{"formula": "cubic VPt", "sg": "Pm-3m", "case": "lattice fixed to that of VRu", "xc": "DFT-PBEsol", "largest atomic spin magnetic moment [Bohr magnetons]": 1.042}
{"formula": "tetragonal CsCoO2", "sg": "P4/nmm", "xc": "rev-vdW-DF2+U", "remark": "not the ground state; doubtful: it relaxed to a cell whose proportions differ from the given one's by over 8%", "largest atomic spin magnetic moment [Bohr magnetons]": 3.009, "experiment": "CsCoO2 (Cmce): ordered moment 2.628 μB (for Co, 300 K, neutron powder diffraction)"}
{"formula": "cubic Mg3NiO4", "sg": "Pm-3m", "case": "ε_[110] = -3%, uniaxial", "xc": "DD-RSH-CAM", "largest atomic spin magnetic moment [Bohr magnetons]": 1.813}
{"formula": "monoclinic CoNiF2Br2", "sg": "Pm", "xc": "LDA+U", "largest atomic spin magnetic moment [Bohr magnetons]": 2.611}